compound, symmetry, system, functional, volume per atom [A^3/atom], measured
AlB2-type ZrB2, P6/mmm, -, SCAN, 10.2, volume = 10.18 Å³/atom (diffraction)
BiSO₃F, "P2₁/m, No. 11", -, DFT (r2SCAN), 17.3, -
HfSnS₂Te₂, "P3m1, No. 156", -, rVV10, 28.1, -
CaAg₄P₂, "Cmmm, No. 65", under 5 GPa, DFT-PBEsol, 16.9, -
In4Bi, P-3m1, +1.6% uniaxial strain along [1-100], DFT (LDA), 26.4, -
ScTiRe₄, "F4̄3m, No. 216", -, DFT (r2SCAN), 16.6, -
kesterite Cu2CdGeS4, I-4, -, hybrid DFT (HSE06), 20.2, Cu2CdGeS4 (Pmn21): volume = 19.85 Å³/atom (diffraction)
SiO₂, "P1, No. 1", -, rigid-ion Morse (force field), 17.9, volume = 14.74 Å³/atom (diffraction)
half-Heusler LiZnAs, "F4̄3m, No. 216", -, PET-MAD-S 1.6 (machine-learned potential), 17.1, -
SiSe₂, "Ibam, No. 72", -, DFT-PBEsol, 28.9, -
WAg5, R32, -, DFT (r2SCAN), 16.9, -
Pt₅Pd, "Cmmm, No. 65", -, PET-MAD-S 1.6 (machine-learned potential), 15.3, -
CrB₂, "P6₃/mmc, No. 194", -, r2SCAN-L, 7.8, CrB2 (P6/mmm): volume = 7.82 Å³/atom (diffraction)
ordered ZnS₀.₅Se₀.₅, "P3m1, No. 156", +0.5% isotropic strain within the (0001) plane, DFT (r2SCAN), 21.3, -
Pb₅S₂Se₂Te, "R3m, No. 160", "ε_[0001] = +1%, uniaxial", DFT-PBEsol, 28.3, -
RbCsMgBr2Cl2, I4mm, -, DFT-PBEsol, 31.4, -
Ga3AlPSb3, Cm, +2% biaxial strain in the (010) plane, DFT (r2SCAN), 27.4, -
SnTe₃, "P4/mmm, No. 123", -, SevenNet-0 (machine-learned potential), 32.5, -
SnSb₄Te₇, "P3̄m1, No. 164", -, DFT (LDA), 31.1, -
CaInVF₆, "P312, No. 149", "ε_[0001] = -2.25%, uniaxial", r2SCAN+rVV10, 17.0, -
Th₄N₄I₃Br, "I4mm, No. 107", -, PET-MAD-S 1.6 (machine-learned potential), 26.6, -
Mn₃FeAl₄, "P4/mmm, No. 123", +1.5% isotropic strain within the (110) plane, DFT-PBEsol, 12.4, -
Cs₃RbNi₂O₄, "Amm2, No. 38", -, hybrid DFT (HSE06), 26.1, -
Ba₃Bi₂, "P3̄m1, No. 164", -, PBEsol+U, 44.8, -